Simulation summary

r2SCAN+SOC gives a (1 0 0) slab of tetragonal yttrium iridium silicide (YIrSi3) [I4mm] (t_film = 6.2 Å) a N(E) within ~0.2 eV of EF of 0.355 states/eV per atom.
r2SCAN gives a S dopant on a N site (SN) in rhombohedral titanium indium nitride (Ti3InN) [R-3m] (on 1 of 7 sublattice sites) an a-axis length of 5.995 Å, a c-axis lattice parameter of 7.334 Å, an average distance from the dopant site to its 6 nearest neighbors of 2.329 Å and a change in average atomic volume of 4.026 %.
HSE06 gives a neutral vacancy on the Hf sublattice (VHf) in tetragonal Hf-Mn compound Hf4Mn [I4/m] (Hf-rich limit, 25-atom supercell) (remark: doubtful: it includes the strain energy of another functional's geometry) an E_form of 2.86 eV.
PBEsol gives an O dopant on a F site (O(F)) (site 2 of 2) in monoclinic lithium vanadium fluoride (LiVF6) [C2/m] (2.78% O doping) an a-axis length of 9.219 Å, a cell length b of 5.391 Å, a c-axis lattice parameter of 5.336 Å, an average distance from the dopant atom to the nearest neighboring atom of 1.782 Å and a change in average atomic volume of 0.299 %.
PBEsol predicts that a (1 1 0) slab of tetragonal Mo-Ni-Al compound MoNi2Al [P4/mmm] (t_film = 7.6 Å) has a N(E) within ~0.2 eV of EF of 0.808 states/eV per atom.
MACE-MPA-0 (machine-learned potential) predicts that a (1 0 0) slab of tetragonal As2Ba4O [I4mm] (t_film = 12.6 Å) has a surface energy per unit area of 0.41 J m⁻².
HISS+SOC predicts that a (0 1 0) slab of monoclinic AuBaSbSe3 [P21/m] (t_film = 8.1 Å) (remark: doubtful: this k-mesh is coarse for a metal) has an ionization potential of 5.55 eV.
r2SCAN gives a (0 0 1) slab of triclinic S2SbTl (t_film = 11.2 Å) an ionization potential of 5.32 eV.
HSE06 gives a (0 1 0) slab of monoclinic cadmium mercury telluride (CdHg2Te3) [Cc] (t_film = 20.7 Å) a theoretical minimum direct energy gap of 0.923 eV.
BEEF-vdW gives a Hf dopant on a Zr site (HfZr) (8-fold site) in hexagonal Zr-Pb compound Zr5Pb3 [P63/mcm] (5% Hf doping) a N(E) within ~0.4 eV of EF of 0.730 states/eV per atom.
MS-PBEl predicts that the (100) surface of Nb5Pd2 [I4/mmm] (8.2 Å film) has a work function Φ of 3.70 eV.
r2SCAN gives orthorhombic Hf-Zr-Fe compound HfZr2Fe [Cmc21] a D_calc of 8.811 g/cm^3, a mean nearest-neighbour (NN) spacing of 2.567 Å, an a-axis length of 3.251 Å, a cell length b of 10.91 Å, a c-axis lattice parameter of 8.856 Å and an average distance from Zr to its 2 nearest neighbors of 2.585 Å.
PBEsol gives rhombohedral LaGaO3 [R-3c] a mean atomic volume of 11.7 Å3/atom. In the lab, it shows a volume of 11.91 Å³/atom (diffraction).
HSE06 predicts that a neutral vacancy on the Zr sublattice (VZr) in rhombohedral zirconium titanium indium selenide (Zr3TiIn3Se8) [R-3m] (supercell size: 30 atoms, reference: pure elements) (remark: doubtful: it includes the strain energy of another functional's geometry) has an E_form of 1.83 eV.
r2SCAN predicts that a (0 0 1) slab of orthorhombic Hf-Ta-Ru compound Hf5TaRu6 [Immm] (t_film = 6.8 Å) has a mean nearest-neighbour (NN) spacing of 2.707 Å, a distance between the top and bottom atomic planes of the slab of 4.577 Å and a minimum nearest-neighbour distance of 2.625 Å.
optB88-vdW gives rhombohedral Co-Pd-Ni compound CoPd2Ni5 [R3m] a N(E) within ~0.4 eV of EF of 1.423 states/eV per atom, a spin polarization around the Fermi energy of -60.55 % and a largest local spin magnetic moment μ_spin of 1.746 Bohr magnetons.
HSE06 predicts that a Ga dopant on a Ni site (GaNi) in orthorhombic nickel silicide (NiSi) [Pmmn] (on 1 of 16 sublattice sites) has a N(E) within ~0.4 eV of EF of 0.278 states/eV per atom.
AM05 gives a neutral vacancy on the Sn sublattice (VSn) (next to 6 S) in a sheet of ordered SnTe0.25S1.75 (36-atom simulation cell) (remark: doubtful) an ionization potential of 6.13 eV.
PBEsol predicts that SnSi3CGe3 [R3m] has a N(E) within ~0.4 eV of EF of 0.060 states/eV per atom.
HSE06 gives a Ba dopant on a Sr site (BaSr) (next to 12 Al, 3 Ca and 1 Sr) in rhombohedral ordered Sr0.75Ca0.25Al2 [R3m] (on 1 of 12 sublattice sites) a N(E) within ~0.4 eV of EF of 0.467 states/eV per atom.
HSE06 predicts that a (1 1 0) slab of cubic magnesium copper phosphide (MgCuP) [F-43m] (t_film = 8.2 Å) has an ionization potential of 4.03 eV.
PET-MAD-S 1.6 (machine-learned potential) gives the (11-20) surface of Hf3ZrC2Sn2 [P3m1] (8.3 Å film) a surface energy per unit area of 2.17 J m⁻².
r2SCAN gives monoclinic Mn-Ru-Bi compound MnRuBi4 [P2/m] a D_calc of 10.57 g/cm^3, a mean nearest-neighbour (NN) spacing of 2.761 Å, an a-axis length of 6.246 Å, a cell length b of 3.506 Å, a c-axis lattice parameter of 7.115 Å and a ∠(a, c) of the conventional cell of 90.50 deg.
MS0 predicts that a (1 0 0) slab of tetragonal AsCuGa2Te2 [I-4m2] (t_film = 6.2 Å) has a theoretical band gap of 0.00 eV.
HSE06+D3 predicts that a sheet of rhombohedral aluminum chloride (AlCl3) [R-3] (layer count 3) (remark: doubtful) has a hole effective mass (harmonic mean over directions) of 1.989 m0.
r2SCAN predicts that a (001) film of terbium scandium germanide (TbScGe) (ca. 8 Å thick, outermost terbium exchanged for lutetium) has a work function Φ of 2.62 eV.
GAM gives a (0 1 0) slab of monoclinic AsSe5Y6 [C2/m] (t_film = 6.0 Å) (remark: doubtful: it includes the strain energy of another functional's geometry) a surface energy per unit area of 0.69 J m⁻².
PET-OMat-S (machine-learned potential) gives monoclinic Mn-Au-Ag compound MnAu6Ag2 [C2/m] a heat of formation of -0.09 eV atom⁻¹.
HSE06 predicts that an Al dopant on an In site (AlIn) (5-fold site) in orthorhombic GeIn3O6 [Cmc21] (on 1 of 12 sublattice sites) has a N(E) within ~0.4 eV of EF of 0.091 states/eV per atom.
r2SCAN predicts that the (100) surface of In2Al3P3As2 [Imm2] (8.1 Å film) has an ionization potential of 5.58 eV.
SCAN+rVV10 predicts that a (10-10) slab of hexagonal Ti-Co-Cu compound Ti3Co2Cu3 [P-62m] (t_film = 16.8 Å) has a work function Φ of 4.02 eV.
HSE12s gives Pd4Ni2Si7Ge [Cm] a theoretical band gap of 0.00 eV.